When Cr3Pt9Ga4 [P4/mmm] is calculated with PBE, the volume is 15 Å³/atom.

We ran PBEsol on LaPbAlTiO6 [P42/mmc] (-2% biaxial strain in the (001) plane) and found that its volume is 11 Å³/atom.

Experimentally, unstrained NbO2 (I41/a) has a volume of 11.68 Å³/atom (diffraction). We ran PET-MAD-S 1.6 (machine-learned potential) on NbO2 (niobium(IV) oxide) [I41/amd] (-1% uniaxial strain along [110]) and found that its volume is 12 Å³/atom.

We ran PBE+D3(BJ) on HfSnP2I2 [Pm] (-3% biaxial strain in the (100) plane) and found that its volume is 27 Å³/atom.

When Cu4SnN4 [P-43m] is calculated with PBEsol, the volume is 12 Å³/atom.

We ran PBE on AuLaTe2 [R-3m] and found that its volume is 31 Å³/atom.

When NbTiAlC [P3m1] is calculated with PBEsol, the volume is 14 Å³/atom.

When LuFePt [Imma] is calculated with PET-OMat-S (machine-learned potential), the volume is 17 Å³/atom.

We ran PBE on CsCl-type caesium bromide and found that its volume is 42 Å³/atom.

We ran r2SCAN on SnGeSi2O8 [C2] (+1% biaxial strain in the (010) plane) and found that its volume is 15 Å³/atom.

When GaAlN2 [P4/mmm] (-1% uniaxial strain along [001]) is calculated with PBE, the volume is 9 Å³/atom.

When HfMnPt [P-62c] is calculated with PBE, the volume is 17 Å³/atom.

Experiment gives HfO2 (P21/c) a volume of 11.53 Å³/atom (diffraction). We ran MACE-MPA-0+D3(BJ) (machine-learned potential) on monoclinic hafnium(IV) oxide and found that its volume is 12 Å³/atom.

When BaSi2O5 (Pnma) is measured, the volume is 15.05 Å³/atom (diffraction). When BaSi2O5 [C2/m] is calculated with SevenNet-0+D3(BJ) (machine-learned potential), the volume is 11 Å³/atom.

When ordered Ga0.2Al0.8As [Imm2] is calculated with LDA, the volume is 22 Å³/atom.

In the lab, Ti (P63/mmc) shows a volume of 17.66 Å³/atom (diffraction). We ran PBE+rVV10L on Ti [Fm-3m] and found that its volume is 17 Å³/atom.

When CuGeO2 [P4/nmm] is calculated with LDA, the volume is 13 Å³/atom.

We ran PET-MAD-S 1.6 (machine-learned potential) on ordered Ba0.5Ca0.5F2 [R-3m] and found that its volume is 17 Å³/atom.

We ran rev-vdW-DF2 on In3Ga2P2As3 [R3m] (at 2 GPa) and found that its volume is 25 Å³/atom.

We ran PBEsol on CoAg2Cu [Pmm2] (at 12 GPa) and found that its volume is 13 Å³/atom.

When Bi2O2Te [I4/mmm] is calculated with PBE, the volume is 21 Å³/atom.

We ran LDA on HfS3 (hafnium trisulphide) [P21/m] (+3% biaxial strain in the (001) plane) and found that its volume is 20 Å³/atom.

In the lab, BaZrO3 (Pm-3m) shows a volume of 14.73 Å³/atom (diffraction). When cubic perovskite barium zirconium oxide is calculated with rigid-ion Morse (force field), the volume is 15 Å³/atom.

Experimentally, ZrCo3B2 (P6/mmm) has a volume of 10.39 Å³/atom (diffraction). When ZrCo3B2 [P6/mmm] is calculated with SevenNet-l3i5 (machine-learned potential), the volume is 10 Å³/atom.